Computed values

Task: estimate the PET-MAD-S 1.6 (machine-learned potential) result for NbVCB (R3m) (+2% uniaxial strain along [0001]).
Answer: atomic volume 11 Å³ per atom

Q: What does revPBE give for Cu$_2$IrReN$_6$ (R$\bar{3}$) (at 4 GPa)?
A: The atomic volume is 10 Å³ per atom.

Task: estimate the DFT (PBEsol) result for 19H-SiC (+1.5% uniaxial strain along [0001]).
Answer: atomic volume 10 Å³ per atom
In the lab, unstrained SiC (P3m1) shows a volume of 10.34 Å³/atom (diffraction).

Q: What does PET-MAD-S 1.6 (machine-learned potential) give for Ni$_3$CoSi$_8$ (C2/m)?
A: The atomic volume is 13 Å³ per atom.

Task: estimate the DFT (PBEsol) result for Cu$_3$InO$_2$ (R$\bar{3}$m) (at 10 GPa).
Answer: atomic volume 14 Å³ per atom

Q: What does r²SCAN+rVV10 give for WN (P63mc)?
A: The atomic volume is 12 Å³ per atom.
When WN (P-6m2) is measured, the volume is 10.23 Å³/atom (diffraction).

Task: estimate the MACE-MPA-0+D3(BJ) (machine-learned potential) result for ordered Ba$_{0.5}$Sr$_{0.5}$ZrO$_3$ (P4/mmm) (at 6 GPa).
Answer: atomic volume 14 Å³ per atom

Task: estimate the DFT (PBE) result for MnCoPd2 (Pmmm) (-1.2% biaxial strain in the (100) plane).
Answer: atomic volume 14 Å³ per atom

Q: What does vdW-DF-cx give for NiPS$_3$ (C2/m) (remark: not the ground state; doubtful)?
A: The atomic volume is 18 Å³ per atom.

Q: What does PET-OMat-S (machine-learned potential) give for AlNb$_4$C$_3$ (P6$_3$/mmc) (at 8 GPa)?
A: The atomic volume is 13 Å³ per atom.

Task: estimate the SevenNet-l3i5 (machine-learned potential) result for MoTiSi$_4$ (Amm2) (+1.2% biaxial strain in the (100) plane).
Answer: atomic volume 14 Å³ per atom

Task: estimate the DFT-LDA result for Pb2TiMnO6 (P4/mmm) (-2.4% uniaxial strain along [110]).
Answer: atomic volume 11 Å³ per atom

Task: estimate the DFT-LDA result for Y6ScAlN8 (C2/m).
Answer: atomic volume 13 Å³ per atom

Task: estimate the DFT (PBEsol) result for CdMgS2 (R3m).
Answer: atomic volume 24 Å³ per atom

Task: estimate the revPBE result for AlIn$_2$As$_3$ (Imm2).
Answer: atomic volume 28 Å³ per atom

Task: estimate the MACE-MPA-0 (machine-learned potential) result for ordered Hf$_{0.25}$Zr$_{0.75}$O$_2$ (I4/mmm).
Answer: atomic volume 11 Å³ per atom

Q: What does MACE-MPA-0 (machine-learned potential) give for HfY$_2$O$_5$ (Cmcm)?
A: The atomic volume is 16 Å³ per atom.

Q: What does SevenNet-0 (machine-learned potential) give for CuAg$_2$Co (Pmm2) (at 6 GPa)?
A: The atomic volume is 14 Å³ per atom.

Q: What does DFT (PBEsol) give for Cu$_5$Mo$_2$Ti$_3$ (P3m1)?
A: The atomic volume is 14 Å³ per atom.

Task: estimate the DFT (PBEsol) result for Sn$_2$GeTe$_3$ (P$\bar{3}$m1).
Answer: atomic volume 29 Å³ per atom

Q: What does GFN1-xTB (tight binding) give for Ag (R$\bar{3}$m)?
A: The atomic volume is 19 Å³ per atom.
Experiment gives Ag (Fm-3m) a volume of 17.06 Å³/atom (diffraction).

Q: What does MACE-MPA-0 (machine-learned potential) give for zincblende CuCl (F$\bar{4}$3m) (+2% uniaxial strain along [001])?
A: The atomic volume is 20 Å³ per atom.
Experimentally, unstrained CuCl (F-43m) has a volume of 19.90 Å³/atom (diffraction).

Q: What does DFT (PBEsol) give for Sn$_6$Mn$_6$Hf (P6/mmm)?
A: The atomic volume is 17 Å³ per atom.

Q: What does SevenNet-l3i5+D3(BJ) (machine-learned potential) give for CdHgSe2 (P-4m2) (-0.5% biaxial strain in the (001) plane)?
A: The atomic volume is 29 Å³ per atom.